Simulation summary

According to r2SCANh, copper aluminum tin arsenide (CuAl2Sn2As5) (space group C2, no. 5) has a V/N of 24.2 Å³/atom.
At the HSE06+D3 level, tungsten oxide (WO3) (space group Pnma, no. 62) shows a V/N of 12.5 Å³/atom. Experimentally, WO3 (P21/c) has a volume of 13.22 Å³/atom (diffraction).
At the r²SCAN level, Bi3Ga5O12 (space group Ia-3d) shows a V/N of 12.3 Å³/atom.
According to r²SCAN, intermetallic Fe2Ni3Al (space group P4/mmm, no. 123) has a V/N of 11.4 Å³/atom.
At the r2SCAN+rVV10 level, barium lanthanum oxide (BaLa2O4) (space group P6_3mc, no. 186) shows a V/N of 17.6 Å³/atom.
At the r²SCAN level, ZnSeO4 (space group I-4, no. 82) shows a V/N of 16.7 Å³/atom.
At the r2SCAN+U+rVV10 level, potassium hafnium molybdenum oxide (K2HfMo2O9) (space group P4_2/m, no. 84) shows a V/N of 23.1 Å³/atom.
At the r²SCAN level, Nb4O5N3 (space group Cm, no. 8) shows a V/N of 13.5 Å³/atom.
At the r²SCAN level, Na2Ga2O(BO3)2 (space group P-31c) shows a V/N of 12.2 Å³/atom.
At the HSEsol level, Ag4Zn7Al4SnTe16 (space group P1) (no spin) shows a V/N of 29.4 Å³/atom.
According to r²SCAN, CsCa2W2ReO12 (space group C2/c, no. 15) has a V/N of 15.1 Å³/atom.
According to r2SCAN+D4, bismuth selenide (BiSe) (space group R-3m, no. 166) has a V/N of 30.0 Å³/atom. As measured, BiSe (Fm-3m) has a volume of 26.87 Å³/atom (diffraction).
According to r²SCAN, Zr5Si3C (space group P6_3/mcm, no. 193) has a V/N of 17.3 Å³/atom.
According to r²SCAN, W5Os4C4 (space group P63/mmc) (no spin) has a V/N of 12.0 Å³/atom.
According to r2SCAN+rVV10, bismuth oxide (Bi2O3) (space group Fd-3m, no. 227) has a V/N of 17.5 Å³/atom. Experiment gives Bi2O3 (P-421c) a volume of 16.88 Å³/atom (diffraction).
According to r²SCAN, LiMg2AlF8 (space group P-421m) has a V/N of 10.3 Å³/atom.